Calculated properties

1. Nb3Sb (Pm-3n): PBEsol density of states within about 0.2 eV of the Fermi level 0.593 states/eV per atom
2. GeO (germanium monoxide), 2D sheet: r²SCAN electron affinity 3.25 eV
3. Ge3 W5 (P6_3/mcm): PBEsol density of states within about 0.4 eV of the Fermi level 0.691 states/eV per atom
4. Lu1 O7 Si2 Y1 (C2), under biaxial strain of -2.25% in the (001) plane, other dimensions fixed: PBE theoretical band gap 5.10 eV
5. Nb1 O6 Sr2 Ti1 (P4/mmm): PBEsol energy of formation -3.11 eV/atom
6. In3PAs2 (I-4m2): MACE-MPA-0 (machine-learned potential) elastic constant C44 33.07 GPa, Poisson's ratio (Hill average) 0.324, Vickers hardness (empirical estimate) 3.488 GPa, longitudinal speed of sound in a polycrystal 4.182 km/s, transverse speed of sound in a polycrystal 2.133 km/s, elastic Debye temperature 232.6 K
7. WCoAs8 (P-31c): PBE largest spin moment on one atom 0.000 μB
8. Au1 Cu2 Ni6 Sn3 (P-3m1), biaxially strained by -1% in the (0001) plane: PBEsol lattice constant a 4.169 Å, lattice constant c 10.48 Å, density 10.87 g/cm³, mean distance to the nearest neighbour 2.543 Å, shortest distance from Sn to its first shell of neighbours 2.535 Å, longest distance from Sn to its first shell of neighbours 3.013 Å
9. SnO (Pmn21), -1% biaxial strain in the (010) plane: LDA lowest optical phonon at the zone centre (negative if imaginary) 99.17 cm⁻¹
10. O8 Si3 Zr1 (P2/m): PBE volume 9.2 Å³/atom
11. 2H-aluminum nitride, biaxially strained by +1% in the (0001) plane: PBEsol energy relative to the unstrained cell 2.805 meV/atom, mean in-plane stress, positive in tension 4.352 GPa
12. ZnSnO3 (zinc metastannate) (C2/m), +3% uniaxial deformation along [001]: PET-OMat-S (machine-learned potential) volume 13.0 Å³/atom
13. Cl1 Sc1 Te1, 2D sheet, +2% uniaxial strain along the shortest lattice vector: r²SCAN (remark: doubtful) lattice constant b 6.113 Å
14. Ge6 Nb1 Ti2 (C222), biaxially strained by -2% in the (010) plane: PBE density of states within about 0.2 eV of the Fermi level 0.345 states/eV per atom, mean in-plane stress, positive in tension -6.914 GPa
15. C1 Hf1 N1 Ta1 (P4/mmm): MS2 energy of formation -1.17 eV/atom
16. Al3PAs2 (I-4m2): PBEsol energy of formation -0.47 eV/atom
17. Ni1 Si8 Ti3 (Pm-3m): PBE density of states within about 0.4 eV of the Fermi level 0.653 states/eV per atom
18. 2H-CuInO2 (P63/mmc): GW (G0W0 from PBEsol) theoretical smallest direct gap 2.048 eV
19. FePt2Au (P4/mmm): PBE (remark: not the ground state) density of states within about 0.2 eV of the Fermi level 0.912 states/eV per atom, mean Fermi velocity 3.115 10⁵ m/s, spin polarisation near the Fermi level -65.69 %, largest spin moment on one atom 3.293 μB
20. Al2 In1 N3 (Immm): SevenNet-0+D3(BJ) (machine-learned potential) volume 9.8 Å³/atom
21. Bi2 Ge2 Se1 Te4 (Cm), biaxially strained by +2% in the (001) plane: PET-MAD-S 1.6 (machine-learned potential) volume 33.6 Å³/atom
22. ordered W0.5Mo0.5Te2 (Cc): optB88-vdW hole mass (harmonic mean over directions) 1.327 m_e
23. half-Heusler HfNiSi, under an applied pressure of 16 GPa: r²SCAN (remark: without LO-TO splitting) top optical phonon 354 cm-1
24. orthorhombic magnesium silicon nitride (Pna2_1): PBEsol energy of formation -1.32 eV/atom
25. ordered Li2Ge0.5Si0.5Te3 (Cm): PBE density 4.012 g/cm³, mean distance to the nearest neighbour 2.618 Å, lattice constant a 7.764 Å, lattice constant b 13.38 Å, lattice constant c 7.122 Å, β of the conventional cell 90.33 °
26. Co2 Ni3 Si10 (I4/mmm): PBEsol volume 12.7 Å³/atom
27. clinoenstatite (MgSiO3) (P21/c), +0.8% biaxial strain in the (010) plane: rigid-ion Morse (force field) energy relative to the unstrained cell 0.858 meV/atom, mean in-plane stress, positive in tension 1.582 GPa
28. Fe2 O14 P4 Sr1 (P-1), FM spin arrangement: PBEsol energy of formation -2.20 eV/atom
29. PdPb2 (I4/mcm), +1% biaxial strain in the (001) plane: PET-OMat-S (machine-learned potential) volume 24.7 Å³/atom; vs measured: unstrained PdPb2 (I4/mcm): volume = 22.95 Å³/atom (diffraction)
30. Cs1 F9 Rb2 V2 (P6_3/mmc): PBE+U largest spin moment on one atom 1.890 μB
31. Re1 Ru1 (P-3m1): PBE density of states within about 0.2 eV of the Fermi level 0.794 states/eV per atom, mean Fermi velocity 5.470 10⁵ m/s
32. pyrochlore Lu2Zr2O7: PBEsol elastic constant C44 83.07 GPa, Poisson's ratio (Hill average) 0.280, longitudinal speed of sound in a polycrystal 6.244 km/s, transverse speed of sound in a polycrystal 3.451 km/s, elastic Debye temperature 492.1 K